Computed values

Within r2SCAN meta-GGA, rhombohedral ZrAl8C7 (R-3m, no. 166) is found to have a formation energy of -0.32 eV per atom.

Within HSEsol, monoclinic Ag2SnTe2S (Cc, no. 9) is found to have a formation energy of -0.20 eV per atom.

Within r2SCAN meta-GGA, tetragonal Ra3OsO7 (P4/mbm, no. 127) is found to have a formation energy of -2.15 eV per atom.

orthorhombic Sc7In3 (Immm, no. 71) was studied in DFT (PBEsol), where its formation energy equals -0.37 eV per atom.

monoclinic Ti5O (C2/c, no. 15) was studied in r2SCAN meta-GGA, where its formation energy equals -1.02 eV per atom.

tetragonal CuMnGaS3 (I-42d, no. 122) was studied in r2SCAN meta-GGA, where its formation energy equals -0.84 eV per atom.

Within r2SCAN meta-GGA, hexagonal TbHBr2 (P63/mmc, no. 194) is found to have a formation energy of -1.77 eV per atom.

pyrochlore gadolinium titanate was studied in r2SCAN meta-GGA, where its formation energy equals -3.61 eV per atom. In the lab, it shows a formation enthalpy of -3823 kJ/mol (high-temperature oxide melt solution calorimetry).

Within r2SCAN meta-GGA, orthorhombic Ba4Mo3O10 (Cmce, no. 64) (spin-paired calculation) is found to have a formation energy of -2.58 eV per atom.

monoclinic Cu2Ga2Te3Se (C2, no. 5) was studied in HSEsol, where its formation energy equals -0.45 eV per atom.

Y12Cu5Bi (Immm) was studied in r2SCAN meta-GGA, where its formation energy equals -0.24 eV per atom.

monoclinic Ba2ZnO3 (C2/c, no. 15) was studied in r2SCAN+rVV10, where its formation energy equals -2.52 eV per atom.

BaZnOS (Cmcm) was studied in r2SCAN+rVV10, where its formation energy equals -2.10 eV per atom.

Within r2SCAN meta-GGA, Li2NiGa (F-43m) is found to have a formation energy of -0.26 eV per atom.

tetragonal Cu2InGaTe4 (I-4, no. 82) was studied in r2SCAN meta-GGA, where its formation energy equals -0.35 eV per atom.

Within HSE06 hybrid DFT, Bi2SiO5 (Cmc21) is found to have a formation energy of -1.82 eV per atom.

Within rev-vdW-DF2, orthorhombic RbLiO (Pnma, no. 62) is found to have a formation energy of -1.52 eV per atom.

orthorhombic Nd5CoTe2 (Pbam, no. 55) was studied in r2SCAN meta-GGA, where its formation energy equals -0.85 eV per atom.

orthorhombic SrBiO2Br (Cmcm, no. 63) was studied in rev-vdW-DF2, where its formation energy equals -2.07 eV per atom.

Within r2SCAN meta-GGA, orthorhombic LaNiOs (Imma, no. 74) is found to have a formation energy of -0.20 eV per atom.

Within r2SCAN meta-GGA, CsTbS2 (P63/mmc) is found to have a formation energy of -2.15 eV per atom.

tetragonal MgInGaTe4 (I-4, no. 82) was studied in r2SCAN+rVV10, where its formation energy equals -0.59 eV per atom.

tetragonal BiSc2O2 (I4/mmm, no. 139) was studied in r2SCAN meta-GGA, where its formation energy equals -2.78 eV per atom.

monoclinic Ba4Ce2In2O11 (Pm, no. 6) was studied in r2SCAN meta-GGA, where its formation energy equals -2.89 eV per atom.